Zn2PBr, freestanding sheet, +0.75% uniaxial strain along a shortest lattice vector
functional: GGA-PBEsol
remark: doubtful
valence band maximum below the vacuum level: 4.3 eV

rock-salt zirconium nitride
functional: GGA-PBE
volume per atom: 12 Å³/atom
experiment: volume 11.99 Å³/atom (diffraction)

Y2GeSiO7 (space group Cm), on the lattice of In2GeSiO7
functional: PBE0@PBE
computed direct band gap: 7.521 eV

InGa3Al2N6 (space group P3m1), +2.25% biaxial strain in the (0001) plane
functional: GGA-PBE
CBM effective mass: 0.17 mₑ

AgAl (space group P4/nmm)
functional: GGA-PBEsol
E_f: -0.1 eV atom⁻¹

RePdS4 (space group Imma)
functional: PET-OMat-S (machine-learned potential)
remark: without LO-TO splitting
maximum zone-center phonon frequency (no LO-TO splitting): 351 cm⁻¹

Mg2TiGeO6 (space group R3)
functional: rigid-ion Morse (force field)
G_Hill: 84.63 GPa
modulus of elasticity (Hill average): 218.7 GPa
second-order elastic constant C11: 349.7 GPa
second-order elastic constant C12: 136.4 GPa
second-order elastic constant C13: 85.57 GPa
second-order elastic constant C33: 284.2 GPa

rutile vanadium dioxide (space group P4_2/mnm)
functional: GGA-PBEsol
magnetization M: 0.3 μB per atom

Sn2InLiO6 (space group R3)
functional: SevenNet-0 (machine-learned potential)
E_f: -1.7 eV atom⁻¹

NbPb2ScO6 (space group Pmm2), +0.5% uniaxial strain along [010]
functional: GGA-PBEsol
volume per atom: 14 Å³/atom

InAlAsSb (space group Pm)
functional: PBE+D3
computed bandgap energy: 0.0 eV

Al2GaP3 (space group I-4m2)
functional: PBE0@PBE
computed bandgap energy: 2.9 eV

TaScBa2O6 (space group P4/mmm), on the lattice of Ba2AlTaO6
functional: GGA-PBE
mean nearest-neighbour distance: 2.135 Å
Sc-site bond length averaged over the 6 nearest neighbours: 2.049 Å

Cd4Se3Te (space group P3m1), +3% uniaxial strain along [0001]
functional: GGA-PBEsol
strain energy per atom: 4.455 meV atom⁻¹
stress along the uniaxial loading direction (positive for tension): 1.664 GPa

NiRuSi4 (space group R-3m), at 9 GPa
functional: RPBE
electronic density of states near the Fermi level (within about 0.2 eV): 0.327 states/eV per atom

Hf3ZrN4 (space group Imm2), -2% uniaxial strain along [010]
functional: TPSS
electronic density of states near the Fermi level (within about 0.2 eV): 0.225 states/eV per atom

Zn2SO4 (space group P2/c)
functional: MACE-MPA-0+D3(BJ) (machine-learned potential)
remark: without LO-TO splitting
maximum zone-center phonon frequency (no LO-TO splitting): 1057 cm⁻¹

In2GaAl2As5 (space group R3m)
functional: r²SCAN
volume per atom: 25 Å³/atom

LiInTe2 (lithium indium telluride) (space group P3m1)
functional: GGA-PBE
volume per atom: 34 Å³/atom

GeSSe, sheet
functional: GGA-PBEsol
vacuum work function: 5.7 eV

Zn2SSe (space group R3m)
functional: PET-OMAD-S (machine-learned potential)
total-energy difference E − E_P3m1: -1.38 meV atom⁻¹

C16 Zr2Ni (space group I4/mcm), -4.5% uniaxial strain along [100]
functional: GGA-PBE
computed bandgap energy: 0.0 eV
experiment: unstrained Zr2Ni (I4/mcm): band gap 0 eV (a metal, no gap)

rock-salt lanthanum nitride (space group Fm-3m), +1% biaxial strain in the (001) plane
functional: r²SCAN
volume per atom: 19 Å³/atom
experiment: unstrained LaN (Fm-3m): volume 18.50 Å³/atom (diffraction)

LuFe2O4 (space group R-3m), spins ferromagnetic
functional: r²SCAN
electronic density of states near the Fermi level (within about 0.2 eV): 0.383 states/eV per atom
electron spin polarization in an energy window around E_F: -100 %
maximum site-projected spin moment: 3.624 Bohr magnetons